Simulation summary

We ran DFT (PBEsol) on a silicon atom occupying an aluminum lattice site (site 3 of 3) in Ga$_2$Al$_3$P$_2$As$_3$ in #8 (16.7% Si doping) and found that its lattice parameter along the a axis is 12.99 Å, its unit-cell edge length b is 3.984 Å, its c is 9.618 Å, its average bond length at the dopant site (4 nearest neighbors) is 2.367 Å and its change in average atomic volume is -0.831 %.

When a nanosheet of BiSbSeTe$_2$ in #10 (N = 2 layers) is calculated with hybrid DFT (HSE06), the IP is 5.08 eV.

When L10 PdPt in #123 is calculated with DFT (PBE), the ρλ perpendicular to the c-axis is 4.208 10⁻¹⁶ Ω m² and the ρλ along the c-axis is 4.457 10⁻¹⁶ Ω m².

When the (11-20) surface of Hf3ZrN4 in R-3m (4.8 Å film) is calculated with DFT (PBE), the computed VBM–CBM gap is 0.00 eV.

We ran DFT (PBEsol) on a (110) slab of Na$_2$Se$_3$ (disodium triselenide) in #36 (17.3 Å thick film) and found that its IP is 4.75 eV.

We ran DFT (r2SCAN) on HfZr$_2$N$_3$ (010) in #71 (4.5 Å thick film) (remark: doubtful: it includes the strain energy of another functional's geometry) and found that its E$_{surf}$ is 1.58 J m⁻².

When the neutral oxygen vacancy (site 1 of 4) in monoclinic lanthanum orthotantalate (24-atom host supercell, chemical potentials taken from the elemental phases) is calculated with DFT (r2SCAN), the formation energy E$_f$ is 6.53 eV.

When InGaAlAs$_3$ (010) in #44 (10.4 Å thick film) is calculated with r²SCAN+D3(BJ), the IP is 5.19 eV.

When an indium substitutional in Pd (palladium) (substituted fraction x = 1/27) is calculated with DFT (PBE), the lattice parameter along the a axis is 3.953 Å, the average bond length at the dopant site (12 nearest neighbors) is 2.804 Å and the change in average atomic volume is 1.079 %.

When a (110)-oriented slab of InP (indium monophosphide) (ca. 8 Å thick) is calculated with PBE+D4, the IP is 5.22 eV.

We ran optB88-vdW on the (100) surface of NiSi in Pmmn (4.4 Å film) and found that its electronic DOS in a window of about ±0.2 eV centered on the Fermi energy is 0.338 states/eV per atom.

We ran rVV10 on o-hafnium dioxide (100) in #29 (10.4 Å thick film) and found that its electron affinity (EA) is 3.29 eV. Experimentally, HfO2 (phase not stated) has an electron affinity of 2.7 eV.

We ran DFT (PBEsol) on SrCaAsH in #47 and found that its average volume per atom is 23.5 Å^3/atom.

We ran PBE+D3(BJ) on CsCl in Cmmm (under -3% of biaxial strain in the (110) plane) and found that its computed largest eigenvalue gap in the neighborhood of the Fermi level is 5.168 eV and its computed highest occupied to lowest unoccupied eigenvalue gap is 5.168 eV. Measurements on unstrained CsCl (Pm-3m) find a band gap of 8.2 eV.

We ran HSE06@PBE on ferroelectric orthorhombic zirconium oxide (100) (10.5 Å thick film) and found that its computed VBM–CBM gap is 5.44 eV. Experiment gives ZrO2 (phase not stated) a band gap of 5.8 eV (gate oxide).

We ran MACE-MPA-0 (machine-learned potential) on Cs$_2$PdC$_2$ (11-20) in #164 (11.5 Å thick film) and found that its E$_{surf}$ is 0.24 J m⁻².

We ran hybrid DFT (HSE06) on a sheet of 1T-HfSe2 in P-3m1 (4 layers) and found that its IP is 5.93 eV.

When the (001) surface of rutile TiO2 in P42/mnm (4.4 Å film) is calculated with DFT (r2SCAN), the IP is 5.62 eV. Measurements on it find an ionisation energy of 7.36 eV (single crystal, (001) face, photoelectron spectroscopy).

When the (11-20) surface of InBP2 in R3m (7.4 Å film) is calculated with RPBE, the computed smallest valence-to-conduction band gap at the same k-point is 0.849 eV.

When zinc-blende ZnO (110) (11.3 Å thick film) is calculated with TPSS, the computed VBM–CBM gap is 1.15 eV. As measured, bulk ZnO (zinc blende, F-43m) has a band gap of 3.27 eV.

We ran DFT (PBEsol) on HgZnSSe (11-20) in #160 (6.1 Å thick film) and found that its electron affinity (EA) is 4.35 eV.

When the neutral silicon vacancy (next to 4 Sn) in Si$_2$SnGe in #25 (24-atom host supercell, chemical potentials taken from the elemental phases) is calculated with DFT (PBEsol), the formation energy E$_f$ is 1.23 eV.

When neutral titanium on the cobalt site in TiCrCo$_4$ in #216 (24-atom simulation cell) is calculated with DFT (PBE), the electronic DOS in a window of about ±0.4 eV centered on the Fermi energy is 1.415 states/eV per atom, the spin polarization near the Fermi level is -11.08 % and the highest spin magnetic moment among all atomic sites is 2.589 μB.

We ran DFT (r2SCAN) on the (010) surface of TiGe2 in Immm (5.3 Å film) and found that its electronic DOS in a window of about ±0.2 eV centered on the Fermi energy is 0.589 states/eV per atom.

When a chlorine atom occupying a carbon lattice site (next to 3 Hf, 1 Nb and 2 Ti) in TiHf$_2$NbC$_4$ in #2 (substituted fraction x = 1/16) is calculated with DFT (r2SCAN), the electronic DOS in a window of about ±0.4 eV centered on the Fermi energy is 0.251 states/eV per atom.

We ran DFT (LDA) on BeSnAs$_2$ (11-20) in #160 (7.9 Å thick film) and found that its E$_{surf}$ is 0.80 J m⁻².

We ran hybrid DFT (HSE06) on a (100) slab of ScTaO$_4$ (scandium orthotantalate) in #119 (5.9 Å thick film) and found that its electron affinity (EA) is 3.66 eV.

When the (11-20) surface of Y2ScAlO6 in P-6m2 (7.0 Å film) is calculated with DFT (PBEsol), the electron affinity (EA) is 1.93 eV.

When MnP-type palladium monogermanide is calculated with DFT (PBE), the electronic DOS in a window of about ±0.2 eV centered on the Fermi energy is 0.287 states/eV per atom.

We ran DFT (PBEsol) on WTeMoO$_9$ in #156 and found that its ρ is 5.600 g/cm³, its average nearest-neighbour interatomic distance is 1.892 Å, its lattice parameter along the a axis is 5.363 Å, its c is 6.564 Å, its average distance from W to its 6 nearest neighbors is 1.899 Å and its average distance from Te to its 6 nearest neighbors is 1.900 Å.

We ran PET-MAD-S 1.6 (machine-learned potential) on Li2PtF6 in P42/mnm and found that its ΔE$_f$ is -2.37 eV/atom.

When elemental bismuth-I (11-20) (11.5 Å thick film) is calculated with DFT (r2SCAN) (remark: doubtful), the electronic DOS in a window of about ±0.2 eV centered on the Fermi energy is 0.085 states/eV per atom.